Simulation summary

## BaPbHf2O6 (P4/mmm, #123)
MS2 results
remark: doubtful
m_h* (harmonic average over directions): 1.520 m_e

## WMoS3Te (P3m1)
DFT-HSE06 results
computed band gap: 0.56 eV

## PbSb2Te4, 2D sheet
LAK results
formation energy per atom: -0.15 eV atom⁻¹

## wurtzite CdS (P63mc)
MACE-MPA-0+D3(BJ) (machine-learned potential) results
lowest zone-center optical phonon frequency (negative if imaginary): 32.56 1/cm

## low quartz (silicon(IV) oxide)
WC results
formation energy per atom: -2.80 eV atom⁻¹
expt.: formation enthalpy -910.94 kJ/mol (alpha, 298 K)

## CdHgZn3S5 (R3m), -2.25% biaxial strain in the (11-20) plane, other dimensions held
Stillinger-Weber (force field) results
strain-induced change in total energy: 14.29 meV per atom
mean in-plane stress (negative in compression): -4.977 GPa

## ordered NaI0.75Cl0.25 (Pm-3m, #221)
PET-MAD-S 1.6+D3(BJ) (machine-learned potential) results
remark: without LO-TO splitting
highest-frequency Γ mode without LO–TO splitting: 171 1/cm

## ordered W0.25Mo0.75Te2 (P-6m2, #187), +3% uniaxial strain along [0001], other dimensions held
rev-vdW-DF2 results
average nearest-neighbor distance: 2.735 Å
shortest bond length from Mo to its first coordination sphere: 2.734 Å
longest center-to-vertex distance in the Mo coordination polyhedron: 2.734 Å

## Li2RhGa (F-43m)
PW91 results
volume: 13.5 A^3/atom
expt.: volume 13.72 Å³/atom (diffraction)

## In4GaSb3As2 (Imm2, #44)
DFT-PBE results
volume: 32.6 A^3/atom

## CdPTe3 (C2/m, #12), +1.2% biaxial strain in the (001) plane
PBE+D3(BJ) results
remark: doubtful
m_h* (harmonic average over directions): 0.421 m_e

## Mg2AsBr (R3m, #160), at 4 GPa
vdW-DF-cx results
volume: 25.8 A^3/atom

## WSSe, sheet
GFN1-xTB (tight binding) results
computed band gap: 2.10 eV

## Ce3In (Pm-3m), +1.5% biaxial strain in the (110) plane
WC results
net magnetization: 0.55 μ_B/atom

## MoMn (Cmmm, #65), -1% uniaxial strain along [100]
DFT-PBEsol results
lattice parameter along the a axis: 3.039 Å
lattice constant b: 4.244 Å
unit-cell edge length c: 4.086 Å
ρ: 9.506 g cm⁻³
average nearest-neighbor distance: 2.546 Å
shortest bond length from Mn to its first coordination sphere: 2.546 Å

## boron nitride, 2D sheet
DFT-PBE results
remark: without LO-TO splitting
highest-frequency Γ mode without LO–TO splitting: 1346 1/cm